1. monoclinic SiGe₂N₄ (No. 11), +2.25% shear strain between [001] and [010]: DFT-PBEsol electron effective mass m* 0.33 m₀
2. Al2PAs (R3m), -3% biaxial strain in the (0001) plane: DFT (LDA) electron effective mass m* 0.31 m₀
3. rhombohedral Rb₂SBr₃I₃ (No. 160), +1.5% shear strain between [0001] and [1-100]: DFT (LDA) (remark: doubtful) electron effective mass m* 0.20 m₀
4. orthorhombic K₂AgVS₄ (No. 70): DFT-PBE electron effective mass m* 3.73 m₀
5. PbSrHfSnO6 (Pmmm): DFT-PBE electron effective mass m* 0.50 m₀
6. orthorhombic SrCaTiSnO₆ (No. 47): DFT (r2SCAN) (remark: doubtful) electron effective mass m* 1.84 m₀
7. clinoenstatite-type magnesium metagermanate, +3.6% uniaxial strain along [001], other dimensions held: DFT (LDA) electron effective mass m* 0.34 m₀
8. In3Al3P2As4 (Cm), +1.6% biaxial strain in the (010) plane, other dimensions held: DFT-PBEsol electron effective mass m* 0.06 m₀
9. rhombohedral ordered ZnSn₀.₅Ge₀.₅O₃ (No. 146), +2% uniaxial strain along [0001], other dimensions held: DFT (LDA) electron effective mass m* 0.22 m₀
10. tetragonal ordered Cd₀.₅Zn₀.₅SnO₂ (No. 99), at 1.5 GPa: DFT (LDA) (remark: doubtful) electron effective mass m* 0.47 m₀
11. Mg2CdZnS4 (P4mm): DFT (r2SCAN) electron effective mass m* 0.34 m₀
12. 2H-silicon: DFT (r2SCAN) electron effective mass m* 0.27 m₀; vs measured: Si (phase not stated): electron mass = 0.19 m_e (smallest effective mass)
13. Li2MgSi2O6 (R-3), at 6 GPa: DFT-PBE electron effective mass m* 0.51 m₀
14. orthorhombic SnTiO₂Se (No. 25): DFT-PBE electron effective mass m* 0.26 m₀
15. rhombohedral ordered SnGe₀.₅Si₀.₅O₃ (No. 146): DFT-PBEsol electron effective mass m* 0.88 m₀
16. tetragonal BAlN₂ (No. 115), -1.5% biaxial strain in the (001) plane, other dimensions held: DFT (r2SCAN) electron effective mass m* 0.41 m₀
17. tetragonal TlNa₂AgO₂ (No. 107): DFT-PBE electron effective mass m* 1.02 m₀
18. monoclinic AlPS₂Te₂ (No. 5): PBE+D3(BJ) electron effective mass m* 0.53 m₀
19. orthorhombic KScHf₂O₆ (No. 38), at 15 GPa: DFT-PBEsol (remark: doubtful) electron effective mass m* 2.71 m₀
20. rhombohedral Na₂BiSbO₆ (No. 146), -0.5% biaxial strain in the (0001) plane: PBE+D3(BJ) electron effective mass m* 0.43 m₀
21. cubic ordered Sc₀.₇₅In₀.₂₅N (No. 221): mBJ electron effective mass m* 0.46 m₀
22. Li2TaNbO6 (C2), -1.5% biaxial strain in the (001) plane: DFT-PBE electron effective mass m* 1.66 m₀
23. tetragonal LaBiV₂O₈ (No. 119): DFT-PBEsol (remark: doubtful) electron effective mass m* 1.46 m₀
24. rhombohedral Cs₄MgAs₂Cl₁₂ (No. 166), +1% biaxial strain in the (10-10) plane, other dimensions held: PBE+D3(BJ) (remark: doubtful) electron effective mass m* 0.56 m₀
25. hexagonal HfSiC₂ (No. 186): DFT (LDA) electron effective mass m* 0.47 m₀
26. NaCl-type silver chloride, +1.5% uniaxial strain along [110]: GFN1-xTB (tight binding) electron effective mass m* 0.74 m₀; vs measured: unstrained AgCl (Fm-3m): electron mass = 0.302 m_e
27. cubic Ti₄PdPt₃Ge₄ (No. 215): WC electron effective mass m* 0.54 m₀
28. tetragonal silica (No. 139), at 3 GPa: DFT-PBE electron effective mass m* 0.61 m₀; vs measured: SiO2 (amorphous): electron mass = 0.5 m_e (film, tunnelling effective mass, thermally grown thin oxide, Fowler-Nordheim tunnelling)
29. orthorhombic SnSi₂O₆ (No. 21): rSCAN electron effective mass m* 0.61 m₀
30. Cu2InAlO4 (C2/m), +1% uniaxial strain along [100]: DFT-PBE electron effective mass m* 0.51 m₀
31. monoclinic ordered MgScAl₀.₅Ga₀.₅O₄ (No. 6): DFT-PBE electron effective mass m* 0.45 m₀
32. orthorhombic InYSc₂N₄ (No. 25): AM05 electron effective mass m* 0.35 m₀